Computed values

1. tetragonal BaMg$_{2}$AgSi (I4mm, #107): DFT (r2SCAN) lattice parameter along the a axis 4.581 Å, c-axis lattice parameter 12.02 Å, mass per unit volume 4.237 g/cm3, mean distance to the closest neighbouring atom 2.873 Å, min. internuclear distance 2.669 Å
2. tetragonal Ca$_{2}$PtZn$_{3}$Ga$_{4}$ (P$\bar{4}$m2, #115), sodium-on-calcium substitution ($\mathrm{Na_{Ca}}$), 1 in 8: DFT (PBEsol) (remark: doubtful) substitution energy E$_{sub}$ 1.58 eV
3. monoclinic CsLiMgS$_{2}$ (C2/m, #12): DSH calculated widest gap in the density of states around E$_{F}$ 5.424 eV, calculated E$_{LUMO}$ − E$_{HOMO}$ 5.424 eV
4. (100)-oriented orthorhombic Rh$_{3}$GeBi$_{2}$ surface (Cmc2$_{1}$, #36), 11.6 Å film: DFT (LDA) near-Fermi-level density of states (DOS, window half-width ≈ 0.2 eV) 0.701 states/eV per atom
5. BeCuAgCl4 (I-4): GFN1-xTB (tight binding) transverse elastic wave velocity in the polycrystal 1.429 km s⁻¹, elastic Debye temperature θ$_{D}$ 167.2 K
6. monoclinic Ga$_{2}$Al$_{8}$P$_{4}$SbAs$_{5}$ (C2, #5): MACE-MPA-0 (machine-learned potential) E$_{form}$ -0.46 eV per atom
7. thortveitite (Sc2Si2O7) (C2/m), Er substituting for Sc, 1 in 8: MACE-MPA-0+D3(BJ) (machine-learned potential) substitution energy E$_{sub}$ -0.54 eV
8. monoclinic Ca$_{2}$HfZrSb$_{4}$ (P2/m, #10), arsenic-on-antimony substitution ($\mathrm{As_{Sb}}$) (next to 3 Ca, 1 Hf and 2 Zr), 1 in 16: optB88-vdW (remark: doubtful: it includes the strain energy of another functional's geometry) substitution energy E$_{sub}$ -0.66 eV
9. monoclinic Sc$_{3}$Pt$_{2}$Al (C2/m, #12), gallium-on-aluminum substitution ($\mathrm{Ga_{Al}}$), 1 in 6: r²SCAN+SOC (remark: doubtful: it includes the strain energy of another functional's geometry) substitution energy E$_{sub}$ -0.23 eV
10. cubic EuPt$_{4}$In (F$\bar{4}$3m, #216), yttrium-on-europium substitution ($\mathrm{Y_{Eu}}$), 1 in 4: DFT (PBEsol) substitution energy E$_{sub}$ -0.44 eV
11. double perovskite Ba$_{2}$ScSbO$_{6}$, phosphorus-on-oxygen substitution ($\mathrm{P_{O}}$), 1 in 24: BLYP calculated widest gap in the density of states around E$_{F}$ 1.696 eV, calculated E$_{LUMO}$ − E$_{HOMO}$ 0.000 eV; vs observed: undoped Ba2ScSbO6 (Fm-3m): band gap = 4.2 eV (powder, diffuse reflectance)
12. tetragonal Bi$_{2}$O$_{2}$Te (I4/mmm, #139), niobium-on-bismuth substitution ($\mathrm{Nb_{Bi}}$), 1 in 10: SOGGA near-Fermi-level density of states (DOS, window half-width ≈ 0.4 eV) 0.254 states/eV per atom
13. tetragonal HfTi$_{4}$C$_{5}$ (I4/mmm, #139), neutral titanium vacancy ($\mathrm{V_{Ti}}$) (site 2 of 2), 50-atom cell: DFT (PBEsol) (remark: doubtful: the cell's symmetry or starting geometry may have kept it from a lower structure) near-Fermi-level density of states (DOS, window half-width ≈ 0.4 eV) 0.230 states/eV per atom
14. (100)-oriented tetragonal PtNi$_{2}$Cu$_{5}$ surface (I4/mmm, #139), 3.6 Å film: DFT (r2SCAN) (remark: doubtful) E$_{surf}$ 1.97 J m⁻²
15. (001)-oriented monoclinic CdGa$_{2}$SnO$_{6}$ surface (C2/c, #15), 8.3 Å film: DFT (r2SCAN) calculated band-gap energy 1.29 eV
16. orthorhombic Bi$_{2}$Fe$_{4}$O$_{9}$ (Pbam, #55): GW (G₀W₀@r²SCAN) (remark: not the ground state) calculated widest gap in the density of states around E$_{F}$ 2.804 eV, calculated E$_{LUMO}$ − E$_{HOMO}$ 2.804 eV; vs observed: band gap = 2.1 eV (approximate value)